First-principles data

| compound | functional | remark | computed smallest direct gap [eV] | experimental value |
|---|---|---|---|---|
| rock-salt GeS | PBE+SOC | doubtful: the gap is so narrow that the bands may be crossed or inverted | 0.068 | GeS (Pnma): smallest direct gap = 1.6 eV (single crystal, room-temperature absorption) |